Simulation summary

At the r²SCAN level, layered lithium cobaltate shows a calculated Eg of 1.51 eV.
At the PW91 level, zirconium monosilicide (ZrSi) (Cmmm) (started as Cmmm) shows a calculated Eg of 0.00 eV. Experimentally, ZrSi (B27, Pnma) has a band gap of 0 eV (metallic, no gap).
At the PBE0@PBE level, B2NP (P-6m2) shows a calculated Eg of 1.26 eV.
At the WC level, Pt₇Ag (Fm3̄m) shows a calculated Eg of 0.00 eV.
According to GGA-PBEsol, ZnNiZr₆ (Pm3̄) (+1.6% uniaxial strain along [111], other dimensions held) has a calculated Eg of 0.00 eV.
At the HSEsol level, a 2D form of titanium(III) oxychloride (TiOCl) (on the lattice of VOCl) shows a calculated Eg of 0.00 eV.
At the GW (G0W0 from PBEsol) level, GeSi₃C₄ (P3m1) (-1.5% biaxial strain in the (0001) plane) shows a calculated Eg of 2.66 eV.
At the GGA-PBEsol level, MoW₃O₁₂ (P4/mmm) (-1% uniaxial strain along [100]) shows a calculated Eg of 0.18 eV.
At the DFT-LDA level, TiZrO4 (P-4m2) shows a calculated Eg of 2.34 eV. Experiment gives TiZrO4 (alloy, Pbcn) a band gap of 3.65 eV (diffuse reflectance at room temperature).
According to PBEsol0, Ti₂La₃N₃O₄ (I4̄m2) (at 12 GPa) has a calculated Eg of 2.83 eV.
At the HSE06@PBE level, chalcopyrite cadmium germanium phosphide (I4̄2d) shows a calculated Eg of 1.32 eV. In the lab, it shows a band gap of 1.72 eV (chalcopyrite, 300 K, direct, undoped).
At the GGA-PBE level, rock-salt germanium monotelluride shows a calculated Eg of 0.37 eV. In experiments on GeTe (amorphous), the optical gap is 0.7 eV (298 K, Tauc gap).
According to DFT-LDA, InGa₂B₃As₆ (R3) (at 3 GPa) has a calculated Eg of 0.00 eV.
According to HSE06@PBE, Cd₂SSe (R3m) (+0.5% biaxial strain in the (0001) plane) has a calculated Eg of 1.52 eV.
At the GGA-PBE level, lanthanum niobate (LaNbO₄) (Pmc2₁) shows a calculated Eg of 2.78 eV. In experiments on LaNbO4 (monoclinic fergusonite, C2/c), the band gap is 4.35 eV (powder, UV-vis diffuse reflectance).
At the DFT-LDA level, Sc6BiSb (P-6m2) shows a calculated Eg of 0.00 eV.
At the r²SCAN level, ZrSn2GeSi2N8 (Pm) (-1.5% uniaxial strain along [001]) shows a calculated Eg of 1.78 eV.
According to WC, a 2D form of carbon (C) (+0.8% biaxial strain in its plane) has a calculated Eg of 0.00 eV.
According to GGA-PBE, ScInO3 (I4/mcm) has a calculated Eg of 1.37 eV.
According to HSE, SnCsClI₂ (Pmmm) (-1.5% uniaxial strain along [010]) has a calculated Eg of 2.32 eV.
At the revPBE level, monoclinic hafnium dioxide (P2₁/c) (at 7.5 GPa) shows a calculated Eg of 4.41 eV. Measurements on HfO2 (monoclinic, P21/c) at ambient pressure find a band gap of 5.8 eV.
According to r²SCAN, NbNBr (P3̄m1) has a calculated Eg of 0.00 eV.
According to DFT-LDA, wurtzite zinc telluride (at 6 GPa) has a calculated Eg of 1.64 eV. Measurements on ZnTe (P63mc) find a band gap of 2.3 eV (nanostructure, micro-photoluminescence of single nanowires at room temperature).
At the r²SCAN level, Mo₂W₂Nb (Cm) (+3.6% biaxial strain in the (001) plane, other dimensions held) shows a calculated Eg of 0.00 eV.